Calculated properties

HSE06 gives Sr2Mg2ZnGa3Si4 (space group Cm) a volume of 20.6 Å³ per atom.

GW (G0W0@HSE06) gives Tl2GeI4 (space group I4/mmm) a calculated minimum vertical band gap of 1.240 eV.

PBEsol predicts that Na3LuCl6 (space group R3) has an E_form of -2.02 eV atom⁻¹.

HSEsol predicts that RhCu (space group Pm-3m) has a net magnetization of 0.62 μ_B/atom.

r2SCAN gives Zr3O5 (space group C2/c) a crystal density of 5.559 g/cc, an average nearest-neighbor distance of 2.092 angstrom, a unit-cell parameter a of 11.01 angstrom, a lattice parameter b of 5.377 angstrom, a unit cell dimension c of 7.795 angstrom and a lattice angle β of the conventional cell of 113.6 degrees.

In the lab, unstrained ScVO4 (I41/amd) shows an optical gap of 3.49 eV (77 K, lowest band of the luminescence excitation spectrum). HSE06 predicts that zircon-type ScVO4 (space group I41/amd) (under biaxial strain of +2% in the (001) plane) has a calculated band gap Eg of 4.28 eV.

r2SCAN gives Ca5Ga2P4 (space group Cmce) a unit-cell parameter a of 5.623 angstrom, a lattice parameter b of 13.03 angstrom, a unit cell dimension c of 16.36 angstrom, a crystal density of 2.571 g/cc, an average nearest-neighbor distance of 2.604 angstrom and a shortest P–neighbor distance in the first coordination shell of 2.442 angstrom.

MACE-MPA-0 (machine-learned potential) gives RbNaZnO2 (space group C2/c) a G_VRH of 16.57 GPa, an aggregate Young's modulus Y (VRH) of 44.68 GPa, a νH of 0.348, a vL (polycrystal) of 4.152 km s⁻¹, a polycrystalline transverse sound velocity of 2.003 km s⁻¹ and an elastic Debye temperature θD of 263.0 K.

r2SCAN gives pyrochlore Lu2Pt2O7 ((111) in-plane biaxial strain of -3.6%, no out-of-plane cell relaxation) an onset of the high-absorption region (α ≥ 10/μm) of 3.383 eV, a reflectance R at λ = 589 nm of 21.65 %, an index of refraction at 589 nm of 2.741, an optical extinction coefficient at a wavelength of 589 nm of 0.000, an index of refraction at 193 nm of 2.020 and an optical extinction coefficient at a wavelength of 193 nm of 1.337.

PBEsol gives KPdAu3C6N6 (space group P312) a volume of 17.8 Å³ per atom.

PBEsol gives Lu2Cu2SrPbS6 (space group Amm2) an electron band mass of 0.62 m0.

When unstrained GeSe (Pnma) is measured, the band gap is 1.08 eV (indirect). HSE06 gives alpha-GeSe ((001) in-plane biaxial strain of +3%, no out-of-plane cell relaxation) a calculated band gap Eg of 1.61 eV.

SevenNet-l3i5 (machine-learned potential) predicts that YGe3 (space group Cmcm) (under biaxial strain of +1% in the (100) plane) has a strain energy of 1.399 meV atom⁻¹ and a direction-averaged in-plane stress σip (positive for tension) of 1.054 GPa.

PBEsol predicts that WFeCo6 (space group P4/mmm) (remark: not the ground state) has a crystal density of 11.48 g/cc and a unit cell dimension c of 3.496 angstrom.

HSE06@PBE gives Ge7Si (space group Cm) (under uniaxial strain of +1.5% in the [100] direction) a calculated minimum vertical band gap of 0.817 eV.

LDA gives Cu5Si (space group P-62m) an average DOS within approximately ±0.2 eV of the Fermi level of 0.315 states/eV per atom.

r2SCAN predicts that Cs4CdIn2Cl12 (space group R-3m) (at the lattice parameters of Cs4CdBi2Cl12) has a calculated minimum vertical band gap of 2.321 eV.

HISS predicts that K2Li2HfSe4 (space group C2/m) has a calculated minimum vertical band gap of 2.271 eV, a G_VRH of 21.22 GPa, an aggregate Young's modulus Y (VRH) of 52.76 GPa, a νH of 0.243, a vL (polycrystal) of 3.740 km s⁻¹ and a polycrystalline transverse sound velocity of 2.180 km s⁻¹.

r2SCAN+rVV10 gives WMo2Se4Te2 (space group P3m1) a volume of 23.0 Å³ per atom.

r2SCAN predicts that RbAlP (space group C2/m) (on the lattice of RbInP) has an average nearest-neighbor distance of 2.754 angstrom and a mean bond length between the Al site and its 4 nearest neighbours of 2.672 angstrom.

SevenNet-0 (machine-learned potential) predicts that ZrNbCu2Sn4 (space group Cm) has an E_form of -0.11 eV atom⁻¹.

MS-B86bl gives CaZnPH (space group P63mc) an E_form of -0.67 eV atom⁻¹.

r2SCAN predicts that TaVAl6 (space group Cmmm) (-2% biaxial strain in the (010) plane) has a unit-cell parameter a of 5.257 angstrom, a lattice parameter b of 16.17 angstrom, a unit cell dimension c of 8.213 angstrom, a crystal density of 5.619 g/cc, an average nearest-neighbor distance of 2.621 angstrom and a shortest V–neighbor distance in the first coordination shell of 2.629 angstrom.

LDA predicts that HgGeTe (space group P3m1) has a softest optical mode frequency at q = 0 (negative if unstable) of 76.73 1/cm.

r2SCAN gives PbZrO3 (space group Amm2) an electron band mass of 0.36 m0.

PET-OMat-S (machine-learned potential) predicts that CoFe7 (space group Fm-3m) (remark: without LO-TO splitting) has a top zone-centre optical mode of 257 1/cm.

HSE06+D3(BJ) gives C10H20N6NiO8S2 (space group P-1) (pressure: 1 GPa) (remark: doubtful: the cell isn't fully relaxed) a calculated minimum vertical band gap of 3.715 eV.

GAM gives Nb2Pd4InGa (space group Pmmm) an E_form of -0.39 eV atom⁻¹.

SevenNet-l3i5 (machine-learned potential) predicts that Fe3PtPdNi7 (space group Pmmm) has a G_VRH of 81.50 GPa, an aggregate Young's modulus Y (VRH) of 216.6 GPa, a νH of 0.329, a vL (polycrystal) of 5.582 km s⁻¹, a polycrystalline transverse sound velocity of 2.821 km s⁻¹ and an elastic Debye temperature θD of 412.6 K.

GW (G0W0@HSE06) gives Cd2Zn4S5Te (space group P3) (under biaxial strain of -3% in the (0001) plane) a calculated band gap Eg of 3.02 eV.

r2SCAN predicts that Pd2B (space group Pnnm) (under uniaxial strain of -2.4% in the [010] direction) has a first-shell B bond distance (max.) of 2.127 angstrom and a strain averaged over the two transverse directions of 1.138 %.

r2SCAN gives Cd5Hg3S8 (space group P3m1) (under biaxial strain of -1.6% in the (11-20) plane) a calculated band gap Eg of 0.63 eV.